Calculated properties

Task: estimate the r2SCAN+SOC result for orthorhombic V11Mo [Immm, #71] (+0.75% [010] uniaxial strain).
Answer: DOS within ~0.4 eV of EF 1.483 states/eV per atom

Q: What does optPBE-vdW give for Cd2InSbO6 [R3]?
A: The electron effective mass is 0.14 m₀.

Q: What does rVV10 give for triclinic Pb4Cd2O4BrCl3 [P1, #1]?
A: The electron effective mass is 0.49 m₀.

Q: What does M06-SX give for Mg2Cd4Se4TeS [Cm] (on the lattice of Mg2Zn4Se4TeS) (remark: doubtful: a control may not isolate what it is meant to, or may not be quite as described)?
A: The calculated energy gap is 2.25 eV.

Task: estimate the GFN1-xTB (tight binding) result for hexagonal MoSe2 [P-6m2, #187] (P = 2 GPa) (remark: doubtful: it relaxed to a cell whose proportions differ from the given one's by over 8%).
Answer: harmonic mean of the directional hole effective masses 1.460 m₀
In experiments on MoSe2 (P63/mmc), the hole mass is 0.6 m_e (monolayer, 80 K, micro-ARPES).

Q: What does r2SCAN give for rhombohedral Hg2Zn2S3Te [R3m, #160]?
A: The calculated energy gap is 0.00 eV.

Task: estimate the SCAN result for hexagonal Ti3Co2Au3 [P-62m, #189] (P = 2 GPa).
Answer: DOS within ~0.2 eV of EF 0.685 states/eV per atom

Q: What does MACE-MPA-0 (machine-learned potential) give for tetragonal TaNb6 [I4/mmm, #139] (+0.8% (001) biaxial strain)?
A: The total energy per atom referenced to zero strain is 1.596 meV atom⁻¹ and the avg. in-plane stress (+ = tension) is 1.707 GPa.

Q: What does AM05+SOC give for orthorhombic Mo3Co3Ni2 [Pmm2, #25]?
A: The calculated energy gap is 0.00 eV.

Q: What does MS1 give for tetragonal Ta5Pd2 [I4/mmm, #139] (+2.4% [100] uniaxial strain)?
A: The DOS within ~0.2 eV of EF is 0.853 states/eV per atom.

Task: estimate the SevenNet-0 (machine-learned potential) result for tetragonal Ti3Ni5Al2 [P4/mmm, #123].
Answer: elastic tensor component C44 42.33 GPa and Poisson's ratio (Voigt–Reuss–Hill average) 0.442

Task: estimate the BEEF-vdW result for tetragonal Ta2RhAuCo2Cd2 [P-4m2, #115] (+2% (110) biaxial strain).
Answer: total magnetic moment per atom 0.13 μB/atom

Q: What does PBEsol give for orthorhombic Fe4PtPdNi2 [Cmmm, #65]?
A: The Poisson's ratio (Voigt–Reuss–Hill average) is 0.306, the longitudinal wave speed cL in a polycrystal is 5.594 km s⁻¹, the speed of sound (shear waves, polycrystal) is 2.958 km s⁻¹ and the elastic-constant Debye temperature TD is 428.9 K.

Task: estimate the optB88-vdW result for orthorhombic Si2C3 [Imm2, #44] (P = 2 GPa).
Answer: DOS within ~0.2 eV of EF 0.139 states/eV per atom

Q: What does N12 give for Pb2SnHg2S5 [R3m] (remark: doubtful: it includes the strain energy of another functional's geometry)?
A: The formation enthalpy is -0.20 eV atom⁻¹.

Q: What does EAM (force field) give for rhombohedral Pt2Cu3Ag2 [R3m, #160] (remark: without LO-TO splitting)?
A: The top zone-centre optical mode is 236 cm⁻¹.

Q: What does PBEsol give for tetragonal MgCdSc3Ag [I4/mmm, #139] (+1% (110) biaxial strain)?
A: The DOS within ~0.4 eV of EF is 1.027 states/eV per atom, the total energy per atom referenced to zero strain is 1.279 meV atom⁻¹ and the avg. in-plane stress (+ = tension) is 0.943 GPa.

Task: estimate the rSCAN result for h-BN (remark: doubtful).
Answer: harmonic mean of the directional hole effective masses 1.010 m₀

Task: estimate the HSE06@PBE result for cubic HfOS [P2_13, #198] (+1.5% [001] uniaxial strain).
Answer: calculated energy gap 4.06 eV

Task: estimate the vdW-DF2 result for monoclinic C10O10Mn2 [C2/c, #15] (in the unit cell of C10O10Tc2) (remark: doubtful).
Answer: electron effective mass 6.26 m₀

Q: What does r2SCAN give for ScLuO3 [R-3c] (on the lattice of YLuO3)?
A: The electron effective mass is 0.68 m₀.

Task: estimate the PET-OMat-S (machine-learned potential) result for rhombohedral Co2RuSi2 [R3m, #160].
Answer: elastic tensor component C44 56.14 GPa, Poisson's ratio (Voigt–Reuss–Hill average) 0.371, longitudinal wave speed cL in a polycrystal 6.030 km s⁻¹, speed of sound (shear waves, polycrystal) 2.728 km s⁻¹ and elastic-constant Debye temperature TD 402.6 K

Q: What does HSE06 give for orthorhombic ordered Mg0.5Cd0.5Te [Amm2, #38]?
A: The threshold energy for strong absorption (10 per micrometer) is 3.259 eV, the reflectivity at 589 nm is 20.01 %, the 589 nm refractive index is 2.619, the optical extinction coefficient at a wavelength of 589 nm is 0.002, the 193 nm refractive index is 2.349 and the optical extinction coefficient at a wavelength of 193 nm is 2.179.

Task: estimate the rVV10 result for C8H6Te2 [P21/c] (at 1 GPa) (remark: doubtful).
Answer: electron effective mass 1.76 m₀